Calculated properties

Ga3AlPAs3 (space group Cm), (010)-plane biaxial strain: +0.8%; DFT (r2SCAN); a: 13.27 angstrom; b-axis length: 3.957 angstrom; cell parameter along the c axis: 6.929 angstrom; mass density: 4.560 g/cm³; mean NN distance: 2.419 angstrom; d_min(As–first shell): 2.441 angstrom
Mn5AgF12 (space group Cmmm); PBE+U; a: 7.030 angstrom; b-axis length: 7.072 angstrom; cell parameter along the c axis: 10.11 angstrom
CaPbTi2O6 (space group P4mm); DFT-PBE; a: 3.806 angstrom; cell parameter along the c axis: 9.237 angstrom; mass density: 5.449 g/cm³; mean NN distance: 1.980 angstrom; d_min(Ca–first shell): 2.346 angstrom; largest Ca–ligand distance in the first coordination shell: 2.346 angstrom
BiSeI (space group Pnma), +0.8% uniaxial strain parallel to [010]; PBE+D3(BJ); a: 8.651 angstrom; b-axis length: 4.242 angstrom; cell parameter along the c axis: 10.46 angstrom; mass density: 7.178 g/cm³; mean NN distance: 2.916 angstrom; d_min(Bi–first shell): 2.751 angstrom [experiment: BiSeI (Pnma): a = 8.707, b = 4.22, c = 10.584 Å (on the paper's own axes); unstrained BiSeI (Pnma): density = 7.16 g/cm³ (298 K, X-ray)]
SrFe2As2 (space group I4/mmm); DFT-PBEsol; a: 3.929 angstrom; cell parameter along the c axis: 11.27 angstrom; mass density: 6.669 g/cm³; mean NN distance: 2.476 angstrom [experiment: a = 3.928, c = 12.392 Å (tetragonal ThCr2Si2-type (122), powder X-ray diffraction), density = 6.098 g/cm³ (ThCr2Si2 type, single crystal, 250 K, single-crystal x-ray diffraction)]
Li6MgF8 (space group Fm-3m); DFT-PBEsol; a: 8.162 angstrom; mass density: 2.662 g/cm³; mean NN distance: 1.994 angstrom; d_min(F–first shell): 1.941 angstrom; largest F–ligand distance in the first coordination shell: 2.043 angstrom
rhombohedral BaTiO3 (space group R3m), (0001)-plane biaxial strain: -3%; DFT-PBEsol; a: 5.488 angstrom; cell parameter along the c axis: 7.038 angstrom; mass density: 6.328 g/cm³; mean NN distance: 2.064 angstrom; d_min(Ba–first shell): 2.745 angstrom; largest Ba–ligand distance in the first coordination shell: 2.884 angstrom [experiment: unstrained BaTiO3 (R3m): a = 5.655, c = 6.955 Å (diffraction); unstrained BaTiO3 (perovskite type): density = 6.039 g/cm³ (X-ray cell volume)]
Ni3Zn3Ge2 (space group Pmm2); DFT (r2SCAN); a: 4.266 angstrom; b-axis length: 5.330 angstrom; cell parameter along the c axis: 4.465 angstrom; mass density: 8.464 g/cm³; mean NN distance: 2.493 angstrom; d_min(Ni–first shell): 2.451 angstrom
Pb2NbZrO6 (space group P4/mmm), (001)-plane biaxial strain: +2%; DFT-PBE; a: 4.219 angstrom; cell parameter along the c axis: 8.167 angstrom; mass density: 7.934 g/cm³; mean NN distance: 2.234 angstrom; d_min(Pb–first shell): 2.926 angstrom; largest Pb–ligand distance in the first coordination shell: 2.983 angstrom
CuCoPtNi (space group Pmmm), (100)-plane biaxial strain: +0.75%; DFT (LDA); a: 3.529 angstrom; b-axis length: 3.619 angstrom; cell parameter along the c axis: 3.642 angstrom; mass density: 13.43 g/cm³; mean NN distance: 2.527 angstrom; d_min(Ni–first shell): 2.527 angstrom
lithium niobate-type ZnGeO3; DFT-PBE; a: 5.092 angstrom; cell parameter along the c axis: 13.28 angstrom; mass density: 6.217 g/cm³; mean NN distance: 1.923 angstrom; d_min(O–first shell): 1.903 angstrom; largest O–ligand distance in the first coordination shell: 2.005 angstrom
Na4NiV2O6 (space group C2/m); PBE+U; a: 8.136 angstrom; b-axis length: 5.865 angstrom; cell parameter along the c axis: 8.086 angstrom; interaxial angle β in the conventional cell: 90.40 deg